- ThNCl (R3̄m): r2SCAN+rVV10 volume 22.0 Å³ per atom
- lanthanum platinum phosphide (LaPtP) (P6̄m2): r2SCAN volume 21.2 Å³ per atom
- TlAc2I2 (R-3m): vdW-DF3-opt2 volume 42.0 Å³ per atom
- Pt2In3 (P-3m1): PBE volume 20.8 Å³ per atom
- BaSn (Cmcm): PBE volume 40.2 Å³ per atom [experiment: volume 38.53 Å³/atom (diffraction)]
- lanthanum osmium rhodium boride (LaOs₂RhB₂) (Cmmm): r2SCAN volume 13.8 Å³ per atom
- Rb₄Zr₆SbTe₁₁ (Pm): r2SCAN volume 35.8 Å³ per atom
- BiNpO (P4/nmm): r2SCAN volume 23.0 Å³ per atom
- SnMo6S8 (P2/m): r2SCAN volume 17.6 Å³ per atom [experiment: SnMo6S8 (R-3): volume 18.43 Å³/atom (diffraction)]
- intermetallic SmPdTl (P6̄2m): r2SCAN volume 22.9 Å³ per atom [experiment: volume 22.42 Å³/atom (diffraction)]
- BaSrSi2O6 (P21): r2SCAN volume 15.1 Å³ per atom
- stannite CuZn2GaSe4 (I-42m): r2SCAN+rVV10 volume 22.0 Å³ per atom